DFT results

MACE-MPA-0 (machine-learned potential) predicts that MnSn4 [Im-3m] has a polycrystalline longitudinal elastic wave velocity v_l of 3.404 km s⁻¹, a polycrystalline transverse sound velocity of 1.996 km s⁻¹ and a Debye temperature from elastic constants of 225.1 K. DFT (r2SCAN) predicts that AgCuGa₂O₄ [P-6m2] ((0001) biaxial strain, ε = -1.2%) has an average volume per atom of 11.2 A^3/atom. DFT (LDA) predicts that WSi5C6 [P3m1] has an average volume per atom of 10.6 A^3/atom. PET-OMat-S (machine-learned potential) predicts that Ga7Sn3 [C2/m] (remark: doubtful: it relaxed to a cell whose proportions differ from the given one's by over 8%; without LO-TO splitting) has a highest Γ-point phonon frequency of 131 cm^-1. hybrid DFT (HSE06) gives TiVSi [P4/nmm] a computed electronic band gap of 0.00 eV. hybrid DFT (HSE06) predicts that Ti₄GaGe [P-6m2] has a B_0 of 142 GPa. DFT-PBEsol gives La4O4TeS [Cmmm] a CBM effective mass of 0.64 m_0. DFT-PBEsol gives KPbF₃ [Pmmn] (remark: doubtful) a directionally averaged hole effective mass (harmonic mean) of 1.608 m_0. WC gives cubic perovskite CaFeO3 [Pm-3m] a magnetization M of 0.68 μB/atom. DFT (r2SCAN) predicts that W₂NiSi [P4/mmm] has a D(E) averaged from about 0.2 eV below to about 0.2 eV above E_F of 0.540 states/eV per atom and a mean magnitude of the group velocity on the Fermi surface of 4.979 10⁵ m/s. DFT (r2SCAN) gives RuPt2AuAl2 [P-4m2] a heat of formation of -0.29 eV/atom. DFT (r2SCAN) predicts that Sc₆InGa₂S₃ [C2/m] has a D(E) averaged from about 0.4 eV below to about 0.4 eV above E_F of 0.419 states/eV per atom. DFT (r2SCAN) gives Hf₂MoSi₆ [C222] a resistivity ρ at 300 K of 18.9 uOhm cm. AM05 gives Mg₂Cd₄TeSSe₄ [C2/m] ((001) biaxial strain, ε = -2.25%) an average volume per atom of 21.7 A^3/atom. DFT (r2SCAN) gives phosphorus pentaselenide (P₂Se₅) [Fdd2] (in the As₂Se₅ lattice) a one-third of the trace of the high-frequency dielectric tensor of 4.388 and an isotropically averaged refractive index n(λ → ∞) of 2.095. rVV10 predicts that Ca₂CdI₆ [C2/m] has a CBM effective mass of 0.31 m_0. DFT (r2SCAN) predicts that Zr₂CoIr₃In₂ [C222] has a unit-cell parameter a of 6.102 angstrom, a unit-cell parameter b of 7.166 angstrom, a unit cell dimension c of 6.105 angstrom, a calculated density of 13.03 g/cm³, an average nearest-neighbour interatomic distance of 2.794 angstrom and a shortest Ir nearest-neighbour distance of 2.784 angstrom. DFT-PBEsol predicts that MgZn3S4 [Amm2] has a lowest zone-center optical phonon frequency (negative if imaginary) of 66.07 cm^-1, a one-third of the trace of the high-frequency dielectric tensor of 5.576 and an isotropically averaged refractive index n(λ → ∞) of 2.361. DFT (LDA) predicts that Nb₄Rh₄Sn₃Sb [P-43m] ((111) biaxial strain, ε = -0.5%) has a D(E) averaged from about 0.4 eV below to about 0.4 eV above E_F of 0.874 states/eV per atom. DFT-PBEsol gives In₄BAs₄Sb [R3m] (pressure: 3 GPa) (remark: without LO-TO splitting) a highest Γ-point phonon frequency of 548 cm^-1. hybrid DFT (HSE06) predicts that Pd₂Ag₂Al [Fmmm] has an average volume per atom of 15.7 A^3/atom. SCAN gives W-phase MgYZn₂ a D(E) averaged from about 0.2 eV below to about 0.2 eV above E_F of 0.327 states/eV per atom and a mean magnitude of the group velocity on the Fermi surface of 8.253 10⁵ m/s. DFT-PBEsol gives NaPtO6I [P312] a CBM effective mass of 0.96 m_0. GW (G₀W₀@PBE) predicts that hexagonal gallium phosphide (pressure: 1 GPa) has a computed min. direct gap of 2.060 eV. Experimentally, GaP (P63mc) has a band gap of 2.19 eV (nanostructure, film, 10 K, photoluminescence excitation). DFT (r2SCAN) predicts that AgAsN₂ [I-42d] (remark: doubtful) has a directionally averaged hole effective mass (harmonic mean) of 1.379 m_0. optB88-vdW gives Hf₂Ir₂BiSb [P-4m2] a lowest zone-center optical phonon frequency (negative if imaginary) of 80.29 cm^-1. PET-OMAD-S (machine-learned potential) predicts that ordered InP₀.₂As₀.₈ [I-4] (remark: without LO-TO splitting) has a highest Γ-point phonon frequency of 305 cm^-1. DFT (r2SCAN) gives ordered TiTe₀.₇₅Se₀.₂₅ [C2] an average volume per atom of 20.2 A^3/atom. DFT (LDA) gives NaCa₂PO [P4/mmm] a C33 of 162.4 GPa, a C44 of 44.08 GPa, a ν_H of 0.194, a polycrystalline longitudinal elastic wave velocity v_l of 7.241 km s⁻¹, a polycrystalline transverse sound velocity of 4.464 km s⁻¹ and a Debye temperature from elastic constants of 561.0 K. DFT (r2SCAN) gives MgZn₂O₃ [I-4m2] ((001) biaxial strain, ε = -2%) an average volume per atom of 11.7 A^3/atom. SCAN+rVV10 gives PbFCl-type LaSeF [P4/nmm] a computed electronic band gap of 1.63 eV. Experimentally, it has a band gap of 2.2 eV. r2SCAN+D4 gives ordered Ba₀.₅Sr₀.₅O₂ [Cmmm] ((100) biaxial strain, ε = +0.5%) a lowest zone-center optical phonon frequency (negative if imaginary) of -70.14 cm^-1, a one-third of the trace of the high-frequency dielectric tensor of 3.234 and an isotropically averaged refractive index n(λ → ∞) of 1.798.